| formula | symmetry | method | remark | maximum zone-center phonon frequency (no LO-TO splitting) [cm⁻¹] | expt. |
|---|---|---|---|---|---|
| LuGaF6 | R-3 | r2SCAN meta-GGA | without LO-TO splitting | 635 | - |
| BiHg2BeF7 | P1 | HSE06 hybrid DFT | without LO-TO splitting | 826 | - |
| KNaSe | P4/nmm | r2SCAN+rVV10 | without LO-TO splitting | 215 | - |
| Na3TaO4 (sodium orthotantalate) | C2/m | r2SCAN meta-GGA | without LO-TO splitting | 802 | - |
| NaInS2 | R-3m | r2SCAN meta-GGA | without LO-TO splitting | 292 | NaInS2 (rhombohedral layered, R-3m): highest zone-centre phonon 293 cm⁻¹ (film, 300 K, Raman) |
| CdZn(SeCN)4 (zinc cadmium selenocyanate) | I-4 | r2SCAN meta-GGA | without LO-TO splitting | 2212 | - |
| CuScSeS | C2/m | r2SCAN meta-GGA | without LO-TO splitting | 312 | - |
| Cs3LaF6 | R-3 | r2SCAN meta-GGA | without LO-TO splitting | 426 | - |
| Na3LiTi2O6 | P1 | HSE06 hybrid DFT | without LO-TO splitting | 815 | - |
| NaScF4 | P4/nbm | GGA-PBEsol | without LO-TO splitting | 513 | - |
| RbNa2B3O6 | C2/c | r2SCAN meta-GGA | without LO-TO splitting | 1560 | - |
| IrNbO2Cl4 | C2/m | r2SCAN+rVV10 | without LO-TO splitting | 935 | - |
| PbGe2S4 | Ama2 | r2SCAN+rVV10 | without LO-TO splitting | 393 | - |
| Rb2LiScF6 | P4/mmm | r2SCAN meta-GGA | without LO-TO splitting | 511 | - |
| NaAuTe | Cmme | r2SCAN meta-GGA | without LO-TO splitting | 195 | - |
| Ag4Hf3S8 | P4332 | r2SCAN meta-GGA | without LO-TO splitting | 357 | - |